First-principles data

When MoPt2-type VPt2 is calculated with DFT (r2SCAN), the volume is 14 Å³/atom. Experimentally, VPt2 (Immm) has a volume of 14.39 Å³/atom (diffraction).
When trigonal CsCaLaI6 (cesium calcium lanthanum iodide) [P312] is calculated with DFT (r2SCAN), the volume is 54 Å³/atom.
When NbPt2S3Se3 [Cm] is calculated with r2SCAN+D3(BJ), the volume is 21 Å³/atom.
We ran DFT (PBEsol) on rhombohedral YGaF6 (yttrium gallium fluoride) [R-3] and found that its volume is 16 Å³/atom.
When tetragonal Rb2HfBrI5 [I4mm] is calculated with DFT (PBEsol), the volume is 40 Å³/atom.
When trigonal TiMo3S4Te4 [P3m1] (+1% uniaxial strain along [11-20]) is calculated with r2SCAN+D3(BJ), the volume is 22 Å³/atom.
When rhombohedral ZnSiN2 [R-3m] is calculated with DFT (PBEsol), the volume is 9 Å³/atom.
When Ba3CaO4 [Cmmm] is calculated with r2SCAN+D3(BJ), the volume is 19 Å³/atom.
When stannite Cu2ZnGeS4 [I-42m] is calculated with MACE-MPA-0+D3(BJ) (machine-learned potential), the volume is 18 Å³/atom.
When orthorhombic MgScGaO4 (magnesium scandium gallium oxide) [Imma] is calculated with DFT (PBEsol), the volume is 11 Å³/atom.
We ran DFT (PBEsol) on tetragonal intermetallic Zn2Cu [P4/nmm] (-1.2% biaxial strain in the (001) plane) and found that its volume is 13 Å³/atom.
When SrCd4 [I4/mmm] is calculated with DFT (PBEsol), the volume is 26 Å³/atom.
We ran MS0 on SnHfO3 [R-3c] and found that its volume is 13 Å³/atom.
When beta-Ga2O3 [C2/m] (-1.5% biaxial strain in the (010) plane) is calculated with PET-OMAD-S (machine-learned potential), the volume is 10 Å³/atom. When unstrained Ga2O3 (C2/m) is measured, the volume is 10.44 Å³/atom (273 K, diffraction).
We ran DFT (LDA) on monoclinic C3IN [P21/m] (at 3 GPa) and found that its volume is 16 Å³/atom.
We ran HISS+SOC on SrW2O6 [C2/m] (-1% biaxial strain in the (001) plane) and found that its volume is 14 Å³/atom.
We ran PET-OMAD-S (machine-learned potential) on tetragonal B2PAs [I-42d] (-0.8% biaxial strain in the (100) plane) and found that its volume is 12 Å³/atom.
We ran EAM (force field) on TiFe2Co2Au [Imm2] and found that its volume is 13 Å³/atom.
We ran r2SCAN+rVV10 on rhombohedral intermetallic Fe2Co2Al [R-3m] and found that its volume is 12 Å³/atom.
We ran DFT (r2SCAN) on monoclinic ordered CdS0.25Te0.75 [C2/m] and found that its volume is 26 Å³/atom.
When trigonal Hf3Zr2S6Se4 [P3m1] (at 2 GPa) is calculated with HSE06+D3(BJ), the volume is 21 Å³/atom.
When trigonal intermetallic Nb3Co2Cu [P-3m1] (+2% uniaxial strain along [11-20]) is calculated with optB88-vdW, the volume is 15 Å³/atom.
We ran hybrid DFT (HSE06) on monoclinic PbCdSn2Te4 (lead cadmium tin telluride) [P2/m] (-2.4% uniaxial strain along [001]) and found that its volume is 31 Å³/atom.
We ran PET-OMAD-S (machine-learned potential) on monoclinic ZrS2 (zirconium sulfide) [P21/m] and found that its volume is 20 Å³/atom.
We ran DFT (LDA) on rhombohedral Bi3AsSe6 [R3m] and found that its volume is 26 Å³/atom.
We ran hybrid DFT (HSE06) on tetragonal ZrRuN (zirconium ruthenium nitride) [P4/nmm] and found that its volume is 13 Å³/atom.
When rhombohedral GaAl4P4Sb [R3m] is calculated with DFT (LDA), the volume is 21 Å³/atom.
We ran rVV10 on Ta3Mo3Sb2 [R32] and found that its volume is 18 Å³/atom.
When monoclinic IrSnTe (iridium tin telluride) [P21/c] is calculated with DFT (r2SCAN), the volume is 23 Å³/atom.
We ran DFT (PBEsol) on TaAu [P4/mmm] and found that its volume is 17 Å³/atom.
When triclinic Hf2TeSeS8 [P-1] is calculated with SevenNet-l3i5+D3(BJ) (machine-learned potential), the volume is 21 Å³/atom.
When Si-III is calculated with PET-OMat-S (machine-learned potential), the volume is 18 Å³/atom. As measured, it has a volume of 18.26 Å³/atom (diffraction).